Computed values

With a hybrid's calculation of manganese's light (HSE06 ΔSCF on r²SCAN+U's structure, scaled to measurement), we obtain for MgInGaS4 [I-4, No. 82] a Mn²⁺ photoluminescence (PL) energy of 2.031 eV.